Formula	Symmetry	Functional	Atomic volume [Å³ per atom]	experimental value
CuZn2AlSe4	#82	r2SCAN+rVV10	21.9	-
NbTe4	P4/mcc	r2SCAN+rVV10	29.4	volume 28.88 Å³/atom (diffraction)
TmCu4Al8	#139	DFT-r2SCAN	14.8	-
Ta3Fe8Ga	P3m1	DFT-r2SCAN	13.2	-